Computed values

Formula  Space group  System  Functional  Remark  Result  experiment
Ba2ZrTiO6  P4/mmm  -  DFT-PBE  -  a-axis lattice constant 4.153 Å; length of lattice vector c 8.235 Å; mass density 5.960 g/cm³; average distance from each atom to its closest neighbor 2.200 Å; smallest separation between any titanium atom and another atom 1.962 Å  -
Ta2NbN3  P-6, No. 174  -  DFT-PBE  -  a-axis lattice constant 5.237 Å; length of lattice vector c 2.920 Å; mass density 11.90 g/cm³; average distance from each atom to its closest neighbor 2.090 Å  -
Cu2Ni3Sn2  Cm, No. 8  -  DFT-PBE  -  a-axis lattice constant 11.07 Å; unit cell dimension b 3.967 Å; length of lattice vector c 5.275 Å; mass density 8.302 g/cm³; average distance from each atom to its closest neighbor 2.429 Å; β (conventional cell) 111.1 degrees  -
cubic K3Sb  Fm-3m  at 1 GPa  DFT (LDA)  -  a-axis lattice constant 8.048 Å; mass density 3.046 g/cm³; average distance from each atom to its closest neighbor 3.485 Å; distance from antimony to the closest atom in its first coordination shell 3.485 Å; distance from antimony to the furthest atom in its first coordination sphere 3.485 Å; change in cell volume -5.105 %  K3Sb (Fm-3m) at ambient pressure: a = 8.493 Å (diffraction); K3Sb (cubic, Fm-3m) at ambient pressure: density 2.59 g/cm³ (X-ray density)
Fe2AlB2  Cmmm, No. 65  ε_biax = +1.6% in the (001) plane  DFT-PBE  -  a-axis lattice constant 2.961 Å; unit cell dimension b 11.20 Å; length of lattice vector c 2.817 Å; mass density 5.699 g/cm³; average distance from each atom to its closest neighbor 2.031 Å; distance from aluminum to the closest atom in its first coordination shell 2.317 Å  Fe2AlB2 (Cmmm): a = 2.925, b = 11.033, c = 2.868 Å (neutron powder diffraction, on the paper's own axes)
HgSnMgO3  Pmm2, No. 25  pressurized to 12 GPa  DFT-PBEsol  -  a-axis lattice constant 3.169 Å; unit cell dimension b 14.62 Å; length of lattice vector c 3.194 Å; mass density 8.787 g/cm³; average distance from each atom to its closest neighbor 2.113 Å; avg. NN distance at the Hg site (5 neighbors) 2.284 Å  -
CuGaS2  Pmn21  -  DFT-PBE  -  a-axis lattice constant 3.827 Å; unit cell dimension b 7.578 Å; length of lattice vector c 5.361 Å; mass density 4.217 g/cm³; average distance from each atom to its closest neighbor 2.275 Å  CuGaS2 (gallite, I-42d): density 4.35 g/cm³ (calculated from X-ray cell)
gamma-tungstic oxide  -  uniaxially strained by -0.8% along [001]  DFT-PBE  doubtful: the cells may differ in a second way, such as a distortion that only some of them made, so their differences needn't come from the stated change  a-axis lattice constant 7.714 Å; unit cell dimension b 7.593 Å; mass density 6.735 g/cm³; average distance from each atom to its closest neighbor 1.811 Å; distance from oxygen to the closest atom in its first coordination shell 1.792 Å; distance from oxygen to the furthest atom in its first coordination sphere 1.996 Å  WO3 (monoclinic, P21/c): a = 7.297, b = 7.528, c = 7.68 Å (powder, P21/n setting, XRD Rietveld refinement, on the paper's own axes); unstrained WO3 (P21/c): density 7.27 g/cm³ (X-ray density)
Ruddlesden-Popper Sr3Fe2O6  I4/mmm  +2.4% biaxial strain in the (110) plane  DFT-PBE  -  a-axis lattice constant 3.921 Å; length of lattice vector c 20.70 Å; mass density 4.914 g/cm³; average distance from each atom to its closest neighbor 2.139 Å; distance from oxygen to the closest atom in its first coordination shell 1.949 Å; distance from oxygen to the furthest atom in its first coordination sphere 1.986 Å  -
SnWO5  I4mm, No. 107  -  DFT-PBE  -  a-axis lattice constant 5.327 Å; length of lattice vector c 9.348 Å; mass density 4.790 g/cm³; average distance from each atom to its closest neighbor 1.865 Å; distance from oxygen to the closest atom in its first coordination shell 1.797 Å; distance from oxygen to the furthest atom in its first coordination sphere 2.021 Å  -
AlVSe4  Cmmm, No. 65  pressurized to 5 GPa  DFT (LDA)  -  a-axis lattice constant 8.082 Å; unit cell dimension b 8.309 Å; length of lattice vector c 3.458 Å; mass density 5.631 g/cm³; average distance from each atom to its closest neighbor 2.393 Å; avg. NN distance at the Al site (6 neighbors) 2.425 Å  -
Ti2NbN3  Immm, No. 71  -  DFT-PBEsol  -  a-axis lattice constant 3.011 Å; unit cell dimension b 4.270 Å; length of lattice vector c 9.071 Å; mass density 6.568 g/cm³; average distance from each atom to its closest neighbor 2.107 Å  -
DyFePd  Pnma, No. 62  -  DFT-PBE  -  a-axis lattice constant 7.020 Å; unit cell dimension b 4.295 Å; length of lattice vector c 7.605 Å  -
Cd3SeTe2  P3m1, No. 156  ordered P3m1 structure with 33% unlike-atom pairs  DFT-PBEsol  -  a-axis lattice constant 4.480 Å; length of lattice vector c 22.00 Å; mass density 5.832 g/cm³; average distance from each atom to its closest neighbor 2.715 Å  -
Hf5ZrN6  P2/m, No. 10  uniaxially strained by -0.5% along [010]  DFT (r2SCAN)  -  a-axis lattice constant 5.557 Å; unit cell dimension b 3.178 Å; length of lattice vector c 7.854 Å; mass density 12.78 g/cm³; average distance from each atom to its closest neighbor 2.241 Å; distance from nitrogen to the closest atom in its first coordination shell 2.215 Å  -
K2V5O13  I4mm, No. 107  -  PBE+U  -  a-axis lattice constant 7.945 Å; length of lattice vector c 11.05 Å  -
TaNbN2  Amm2  Amm2 order with 58% unlike pairs  DFT-PBEsol  -  a-axis lattice constant 5.731 Å; unit cell dimension b 2.930 Å; length of lattice vector c 15.22 Å; mass density 11.77 g/cm³; average distance from each atom to its closest neighbor 2.214 Å  -
ordered Hf0.75Zr0.25O2  P-4m2, No. 115  -  DFT-PBEsol  -  a-axis lattice constant 3.559 Å; length of lattice vector c 10.31 Å; mass density 9.599 g/cm³; average distance from each atom to its closest neighbor 2.056 Å  -
Sn5ZnO6  Pm, No. 6  -  r2SCAN+D3(BJ)  -  a-axis lattice constant 6.059 Å; unit cell dimension b 3.842 Å; length of lattice vector c 8.929 Å; mass density 6.060 g/cm³; average distance from each atom to its closest neighbor 2.131 Å; β (conventional cell) 95.62 degrees  -
Na2SnPbI6  P4/mmm, No. 123  pressurized to 6 GPa  DFT-PBEsol  -  a-axis lattice constant 8.097 Å; length of lattice vector c 5.763 Å; mass density 4.981 g/cm³; average distance from each atom to its closest neighbor 3.090 Å; distance from tin to the closest atom in its first coordination shell 2.831 Å; distance from tin to the furthest atom in its first coordination sphere 2.882 Å  -
Zr2N2O  I4/mmm, No. 139  pressurized to 1.5 GPa  DFT-PBEsol  -  a-axis lattice constant 3.976 Å; length of lattice vector c 11.00 Å; mass density 4.324 g/cm³; average distance from each atom to its closest neighbor 2.029 Å; distance from nitrogen to the closest atom in its first coordination shell 2.142 Å; distance from nitrogen to the furthest atom in its first coordination sphere 2.142 Å  -
Co2PdFe  P21/m  -2.25% biaxial strain in the (001) plane  DFT-PBEsol  -  a-axis lattice constant 5.042 Å; unit cell dimension b 2.535 Å; length of lattice vector c 7.708 Å; mass density 9.981 g/cm³; average distance from each atom to its closest neighbor 2.458 Å; distance from iron to the closest atom in its first coordination shell 2.456 Å  -
KBiO2  R-3m, No. 166  -  DFT-PBEsol  -  a-axis lattice constant 3.575 Å; length of lattice vector c 18.64 Å; mass density 6.765 g/cm³; average distance from each atom to its closest neighbor 2.510 Å  -
GdRu2Ge2  I4/mmm, No. 139  ε_biax = -0.5% in the (001) plane  DFT-PBEsol  -  a-axis lattice constant 4.191 Å; length of lattice vector c 9.903 Å; mass density 9.636 g/cm³; average distance from each atom to its closest neighbor 2.577 Å; distance from gadolinium to the closest atom in its first coordination shell 3.227 Å; distance from gadolinium to the furthest atom in its first coordination sphere 3.674 Å  unstrained GdRu2Ge2 (CeAl2Ga2 type, I4/mmm): a = 4.231, c = 9.895 Å
ZrAgZnC2  I-4m2, No. 119  -  DFT-PBE  -  a-axis lattice constant 4.057 Å; length of lattice vector c 11.63 Å; mass density 5.004 g/cm³; average distance from each atom to its closest neighbor 2.130 Å; distance from zinc to the closest atom in its first coordination shell 2.187 Å; distance from zinc to the furthest atom in its first coordination sphere 2.187 Å  -
NbWC  P3m1  +0.5% uniaxial strain along [11-20]  DFT-PBEsol  -  a-axis lattice constant 3.080 Å; length of lattice vector c 4.748 Å; mass density 12.26 g/cm³; average distance from each atom to its closest neighbor 2.131 Å; distance from niobium to the closest atom in its first coordination shell 2.166 Å; distance from niobium to the furthest atom in its first coordination sphere 2.170 Å  -
ordered W0.75Mo0.25O3  Pmm2, No. 25  ε_biax = -3% in the (001) plane  DFT-PBEsol  -  a-axis lattice constant 5.160 Å; unit cell dimension b 10.32 Å; length of lattice vector c 4.083 Å; mass density 6.409 g/cm³; average distance from each atom to its closest neighbor 1.799 Å; distance from molybdenum to the closest atom in its first coordination shell 1.706 Å  -
BN  F-43m  at 4.5 GPa  DFT (r2SCAN)  -  a-axis lattice constant 3.596 Å; mass density 3.544 g/cm³; average distance from each atom to its closest neighbor 1.557 Å; distance from boron to the closest atom in its first coordination shell 1.557 Å; distance from boron to the furthest atom in its first coordination sphere 1.557 Å; change in cell volume -1.119 %  BN (cubic (fcc), F-43m) at ambient pressure: a = 3.615 Å; BN (cubic, F-43m) at ambient pressure: density 3.49 g/cm³ (polycrystal, compact pressed at 2440 C, no residual graphitic BN, water immersion)
Pr2Mn3CoGe4  P-4m2, No. 115  -  DFT-PBE  -  a-axis lattice constant 4.033 Å; length of lattice vector c 10.88 Å  -
La4O3S3  P2/m, No. 10  pressurized to 6 GPa  DFT-PBEsol  -  a-axis lattice constant 6.387 Å; unit cell dimension b 3.853 Å; length of lattice vector c 8.045 Å; mass density 5.909 g/cm³; average distance from each atom to its closest neighbor 2.499 Å; distance from sulfur to the closest atom in its first coordination shell 2.660 Å  -
InNbO2Te2  P21, No. 4  uniaxially strained by +1% along [001]  DFT-PBEsol  -  a-axis lattice constant 6.409 Å; unit cell dimension b 6.074 Å; length of lattice vector c 6.485 Å; mass density 6.625 g/cm³; average distance from each atom to its closest neighbor 2.269 Å; distance from oxygen to the closest atom in its first coordination shell 1.825 Å  -
SnGeSi6  R3m  -  DFT-PBE  -  a-axis lattice constant 7.987 Å; length of lattice vector c 9.758 Å; mass density 3.325 g/cm³; average distance from each atom to its closest neighbor 2.422 Å  -